Computed values

compound, symmetry, case, method, remark, calculated band-gap energy [eV], observed
TlH2N, P21/m, +1.5% biaxial strain in the (001) plane, HSE, doubtful: a label or description may not fit the structure that was computed, 1.42, -
C4H9PO4S, Pc, -, r²SCAN+D3(BJ), -, 4.33, -
ZnO, R3m, -3% equibiaxial strain in (10-10), GGA-PBEsol, -, 0.60, unstrained ZnO (P63mc): band gap = 3.4 eV
La4GeAsTe2, P2/m, +0.5% biaxial strain in the (010) plane, r²SCAN, -, 0.00, -
UGe2, Cmmm, -, GGA-PBEsol, -, 0.00, "band gap = 0 eV (a metal, no gap)"
Ba4Mg4AsP3O2, Amm2, -4.5% equibiaxial strain in (010), HSEsol, -, 0.54, -
Sc2NiB4, Ibam, keeping the Sc2NiC4 lattice, BEEF-vdW, -, 0.00, -
Ca2PbCl6, P-31m, -0.75% equibiaxial strain in (0001), TASK, -, 5.75, -